Calculated properties

Task: estimate the r2SCAN+rVV10 result for Ag2CrVSe4 (#8) (remark: the magnetic order is undecided).
Answer: highest magnetic moment on any atom 2.90 μB, net magnetization 0.35 T and energy of the lowest non-ferromagnetic order relative to the ferromagnetic state 0.5 meV per magnetic atom

Q: What does RPBE give for a (001)-oriented Pd5Cd surface (#12) (slab: large) (remark: relaxed again to a volume 12% larger than its try's)?
A: The RPBE adsorption energy of H is -0.23 eV, the RPBE adsorption energy of S is -0.60 eV and the RPBE adsorption energy difference E_ads(H) − E_ads(S) is 0.37 eV.

Task: estimate the RPBE result for a (0001)-oriented Ba2O surface (#164).
Answer: RPBE adsorption energy of N -0.96 eV

Task: estimate the r2SCAN+rVV10 result for Th3ReC4 (Pmmm).
Answer: formation energy per atom -0.32 eV per atom

Q: What does HSE give for Cu2ZnSiS4 (Pc)?
A: The calculated minimum direct energy gap is 3.06 eV.
In experiments on Cu2ZnSiS4 (wurtz-stannite, Pmn21), the smallest direct gap is 3.48 eV (single crystal, E parallel to c, extrapolated to 0 K, piezoreflectance).

Q: What does r²SCAN give for Pt6CuGa (Fm-3m)?
A: The B0 is 242 GPa.

Q: What does r²SCAN give for Pr2CoRu3Si4 (#115) (remark: 4f moments left out)?
A: The net magnetic moment μ is 0.00 μ_B/atom.

Task: estimate the r²SCAN result for LuScIn4O4 (#166).
Answer: net magnetic moment μ 0.00 μ_B/atom

Q: What does r2SCAN+rVV10 give for ZnBeSe2 (#26)?
A: The mass per unit volume is 4.91 g/cm³, the formation energy with respect to competing phases is 22 meV atom⁻¹ and the cohesive energy per atom is 3.61 eV per atom.

Task: estimate the HSE result for NaAg2Al3F12 (#63).
Answer: volume per atom 12.7 Å3/atom

Q: What does r²SCAN give for Zr30Ag5In12Ga (I422)?
A: The modulus of elasticity in shear is 46 GPa and the tensile modulus is 120 GPa.

Task: estimate the r²SCAN result for dicesium disulfide (Cs2S2) (#71).
Answer: volume per atom 43.1 Å3/atom
In the lab, it shows a volume of 43.97 Å³/atom (diffraction).

Task: estimate the r²SCAN result for FeRh3Zn2 (#164).
Answer: calculated bandgap 0.00 eV

Task: estimate the r²SCAN result for a (021)-oriented Ni3Ga2GeSi3 surface (#59) (NSP calculation).
Answer: surface energy per unit area 1.42 J/m^2

Task: estimate the RPBE result for a (001)-oriented Ru4Pt3 surface (#139).
Answer: RPBE adsorption energy of H -0.25 eV

Task: estimate the r²SCAN result for Hf12Si13 (#59).
Answer: B0 157 GPa